Calculated properties

3C-BaRuO₃ by r2SCAN => density of states within about 0.4 eV of the Fermi level 0.291 states/eV per atom, spin polarisation near the Fermi level -43.23 %, largest spin moment on one atom 1.293 μB
Mn₂Sb (P4/nmm), (100)-oriented surface, thickness t = 3.9 Å by PBEsol (remark: not the ground state) => net moment 2.3 μB/atom
Sr2FeO4, (001) film, about 12 Å thick (on the ordered crystal's own axes), with Pb for the outermost Sr by PBEsol (remark: doubtful) => density of states within about 0.2 eV of the Fermi level 0.239 states/eV per atom, spin polarisation near the Fermi level -51.35 %
NiCu2 (Fm-3m), Mn substituting for Ni, 1 in 8 by vdW-DF-cx (remark: doubtful: the moment doesn't fit the electron count, so bands are partly filled on this k-mesh) => theoretical gap between filled and empty levels 0.000 eV
L12 AgAu3 (Pm-3m) by MACE-MPA-0 (machine-learned potential) => energy of formation 0.0 eV/atom
MoCo₂B₄ (Immm), (001)-oriented surface, thickness t = 18.6 Å by PBEsol => work function 5.1 eV
CuAu-ordered Ga2PAs (P-4m2) by PBE => theoretical band gap 0.8 eV; vs measured: GaP0.5As0.5 (alloy, F-43m): band gap 2.05 eV
CdHgTe₂ (P4̄m2) by LDA => energy of mixing from CdTe and HgTe in the F-43m structure 3.927 meV/atom
In2AlP3 (I-4m2), (100) surface, 4.1 Å film by HSE06@PBE => ionization energy 5.9 eV
Mg₃LiAu₂ (P3̄m1) by MACE-MPA-0 (machine-learned potential) => energy of formation -0.5 eV/atom
GeBi₂Te₄ (R3̄m), 2D slab, 2 ML by HSE06 => theoretical band gap 1.1 eV; vs measured: bulk GeBi2Te4 (R-3m): band gap 0.2 eV
chalcopyrite AgGaS2 (I-42d), neutral Ga vacancy, 32-atom cell by PBEsol+D3(BJ) (remark: doubtful) => net spin moment of the cell 0.194 μB, largest spin moment on one atom 0.027 μB